GaBAsSb (space group Pmm2), on the lattice of InBAsSb / r2SCAN / nearest-neighbor distance averaged over all atoms 2.311 angstrom / Ga-site bond length averaged over the 4 nearest neighbours 2.748 angstrom
t-ZrO₂ / MS2 / calculated bandgap 4.4 eV; vs lab value: band gap = 5.8 eV (tetragonal)
AlB₅P₆ (space group Pm) / rev-vdW-DF2 / density 2.826 g/cm³ / nearest-neighbor distance averaged over all atoms 1.995 angstrom / lattice constant a 5.796 angstrom / lattice parameter b 3.303 angstrom / unit-cell parameter c 8.192 angstrom / conventional unit-cell parameter β 90.44 °
beta-NiZn (space group Pm3̄m) / LDA / average DOS within approximately ±0.2 eV of the Fermi level 0.549 states/eV per atom / mean carrier speed at the Fermi energy 4.707 10⁵ m/s / C11 180.3 GPa / C12 196.1 GPa / C44 130.2 GPa
Ti2SiGe3 (space group Cm) / r2SCAN / volume 18 A^3/atom
La₂ScAlO₆ (space group P4/mmm), at 7.5 GPa / PBEsol / volume 11 A^3/atom
CdBeSSe (space group P3m1) / PBE / density 4.502 g/cm³ / nearest-neighbor distance averaged over all atoms 2.310 angstrom / lattice constant a 3.855 angstrom / unit-cell parameter c 6.663 angstrom / Be-site bond length averaged over the 4 nearest neighbours 2.281 angstrom
Sr₂ZrSnO₆ (space group I4/m) / SevenNet-0 (machine-learned potential) (remark: without LO-TO splitting) / top zone-centre optical mode 746 cm⁻¹
CdTi4P4S (space group I4/mmm) / PBEsol / lattice constant a 8.634 angstrom / unit-cell parameter c 4.960 angstrom / density 4.130 g/cm³ / nearest-neighbor distance averaged over all atoms 2.404 angstrom
Cs2AgInI6 (space group Fm-3m) / PET-OMAD-S (machine-learned potential) (remark: without LO-TO splitting) / top zone-centre optical mode 132 cm⁻¹
6H-ZnS (space group P63mc), started as P63mc (form 1) / MACE-MPA-0 (machine-learned potential) / compression modulus 70 GPa; vs lab value: ZnS (F-43m): bulk modulus = 77.1 GPa
hexagonal Li3Sb (space group P63/mmc) / PET-OMAD-S (machine-learned potential) / compression modulus 29 GPa
SnO₂ (space group Fd3̄m) / revPBE / volume 30 A^3/atom; vs lab value: SnO2 (P42/mnm): volume = 11.97 Å³/atom (diffraction)
ordered Ge₀.₅Si₂.₅N₄ (space group Pm), +1.2% biaxial strain in the (010) plane / GFN1-xTB (tight binding) / electron band mass 0.90 m_e
PtCuCo (space group F4̄3m) / PET-OMat-S (machine-learned potential) (remark: without LO-TO splitting) / top zone-centre optical mode 255 cm⁻¹
MgZn7O8 (space group Cm), +2% uniaxial strain along [100] / PBEsol / directionally averaged hole effective mass (harmonic mean) 0.511 m_e / strain energy 1.846 meV/atom / uniaxial stress (+ tensile, − compressive) 2.677 GPa